{"compound": "indium(II) telluride", "space_group": "C2/m", "system": "fixed InSe cell", "method": "PBE+D3(BJ)", "remark": "without LO-TO splitting", "maximum zone-center phonon frequency (no LO-TO splitting) [cm-1]": 217}
{"compound": "lanthanum copper oxyselenide", "space_group": "P4/nmm", "method": "HSE06", "theoretical bandgap energy [eV]": 2.70, "observed": "band gap = 2.8 eV (direct)"}
{"compound": "Mn₂Fe₅", "space_group": "R-3m", "system": "uniaxial [0001] strain of +4.5%", "method": "r²SCAN", "remark": "doubtful", "N(E) within ~0.2 eV of EF [states/eV per atom]": 1.762}
{"compound": "Cd8S3Se5", "space_group": "R3m", "method": "r²SCAN", "theoretical Eg (direct) [eV]": 1.056}
{"compound": "titanium(IV) oxide", "space_group": "P3₂21", "system": "uniaxial [1-100] strain of -1.6%", "method": "Buckingham (force field)", "volume per atom [Å³/atom]": 21.3, "observed": "unstrained TiO2 (P42/mnm): volume = 10.41 Å³/atom (diffraction)"}
{"compound": "WMoSe₄", "space_group": "P-6m2", "system": "-1% (0001) biaxial strain", "method": "GFN1-xTB (tight binding)", "remark": "doubtful: it relaxed to a cell whose proportions differ from the given one's by over 8%; without LO-TO splitting", "maximum zone-center phonon frequency (no LO-TO splitting) [cm-1]": 309}
{"compound": "Ni₂CuSn", "space_group": "Ama2", "system": "+2.4% equibiaxial strain in (001), other strain components zero", "method": "GGA-PBEsol", "average nearest-neighbor distance [Å]": 2.543, "shortest center-to-vertex distance in the Cu coordination polyhedron [Å]": 2.511, "maximum distance from Cu to its first-shell neighbors [Å]": 2.860}
{"compound": "MgZn₂O₃", "space_group": "P6₃mc", "system": "at p = 12 GPa", "method": "rSCAN", "theoretical Eg (direct) [eV]": 2.055, "observed": "MgZn2O3 (alloy, P63mc): band gap = 3.99 eV (film, optical transmission)"}
{"compound": "hexagonal lanthanum oxysulphide", "system": "+4.5% [11-20]/[1-100] shear strain", "method": "LDA", "strain energy Es [meV per atom]": 6.013, "shear stress [GPa]": 2.238}
{"compound": "GeHfCSn", "space_group": "P3m1", "method": "GGA-PBEsol", "density [g/cc]": 8.255, "average nearest-neighbor distance [Å]": 2.246, "a-axis lattice constant [Å]": 3.391, "lattice parameter c [Å]": 7.714, "average distance from the Hf site to its first coordination shell [Å]": 2.091}
{"compound": "In₂AlP₂As", "space_group": "Imm2", "method": "LDA", "electron band mass [m0]": 0.08}
{"compound": "RuFe₂Ni", "space_group": "P4/mmm", "system": "uniaxial [001] strain of +1%", "method": "r²SCAN", "net magnetization [μ_B/atom]": 1.90}
{"compound": "PbCo₂ZrO₆", "space_group": "P4/mmm", "system": "fixed BaCo₂ZrO₆ cell", "method": "PBE+U", "remark": "doubtful", "N(E) within ~0.2 eV of EF [states/eV per atom]": 0.122, "near-EF spin polarization [%]": 97.71, "highest spin magnetic moment among all atomic sites [μB]": 1.999}
{"compound": "CaCd₂", "space_group": "I4/mmm", "method": "PET-OMat-S (machine-learned potential)", "remark": "doubtful: it relaxed to a cell whose proportions differ from the given one's by over 8%", "volume per atom [Å³/atom]": 26.7}
{"compound": "strontium titanium oxide", "space_group": "P4mm", "system": "at p = 10 GPa", "method": "GGA-PBEsol", "remark": "doubtful", "shortest center-to-vertex distance in the Sr coordination polyhedron [Å]": 2.710}
{"compound": "ReSSe", "space_group": "P63mc", "method": "PBE+D3(BJ)", "volume per atom [Å³/atom]": 17.9}